{"compound": "Cs4ZnHgCl8", "space_group": "Pm", "method": "PBEsol", "remark": "doubtful", "hole eff. mass (directional harmonic avg.) [m_0]": 1.241}
{"compound": "Ge3Si3N8", "space_group": "P-6", "system": "carbon dopant on a nitrogen site (next to 3 Si), 1 in every 16 substituted", "method": "PBEsol", "calculated maximum gap around the Fermi energy [eV]": 1.537, "calculated energy of the lowest unoccupied state relative to the highest occupied state [eV]": 0.353}
{"compound": "sphalerite ZnTe", "system": "(110) facet, 4.3 Å thick film", "experimental value": "ZnTe (zincblende, F-43m): electron affinity 3.53 eV (300 K)", "method": "HSE06", "conduction band minimum below the vacuum level [eV]": 2.61}
{"compound": "B27-TiB", "experimental value": "a = 6.14, c = 4.57 Å (polycrystal, Debye-Scherrer X-ray powder diffraction, on the paper's own axes), density 4.57 g/cm³", "method": "PBEsol", "unit cell dimension a [Å]": 6.061, "unit-cell parameter b [Å]": 3.034, "c [Å]": 4.526, "density ρ [g/cm³]": 4.684, "mean NN distance [Å]": 2.070, "shortest interatomic distance d_min [Å]": 1.805}
{"compound": "VSnSeS3", "system": "two-dimensional structure", "method": "PBE", "net spin moment [μ_B/atom]": 0.12}
{"compound": "rhombohedral GeSe", "space_group": "R3m", "experimental value": "GeSe (Pnma): volume 22.91 Å³/atom (diffraction)", "method": "LDA", "average volume per atom [Å^3/atom]": 21.2}
{"compound": "Zr3TaSe8 (zirconium tantalum selenide)", "space_group": "P2/m", "system": "two-dimensional structure, thickness of 2 layers", "method": "optB88-vdW", "WF [eV]": 5.32}
{"compound": "hexagonal-diamond Ge", "space_group": "P63/mmc", "system": "(0001) surface, 13.2 Å film, hydrogen-capped", "method": "PBEsol", "remark": "doubtful: the gap is so narrow that the bands may be crossed or inverted", "calculated band gap [eV]": 0.03}
{"compound": "W2Se3Te", "space_group": "Pmn21", "system": "iodine dopant on a selenium site (site 1 of 3), dopant: I, 16.7%", "method": "LDA", "calculated maximum gap around the Fermi energy [eV]": 0.253, "calculated energy of the lowest unoccupied state relative to the highest occupied state [eV]": 0.000}
{"compound": "CuAl2O4 (copper aluminum oxide)", "space_group": "Fd-3m", "experimental value": "volume 9.40 Å³/atom (diffraction)", "method": "PBE+U", "average volume per atom [Å^3/atom]": 9.7}
{"compound": "CuAu-ordered AlGaAs2", "space_group": "P-4m2", "system": "cadmium dopant on an aluminum site, 1 in every 8 substituted", "method": "r²SCAN", "unit cell dimension a [Å]": 4.034, "c [Å]": 5.704, "⟨dNN⟩ (dopant site, 4-fold coordination) [Å]": 2.589, "volume change per atom [%]": 1.199}
{"compound": "Cu3AgBr4 (copper silver bromide)", "space_group": "P-43m", "method": "PBE", "electron effective mass [m_0]": 0.13}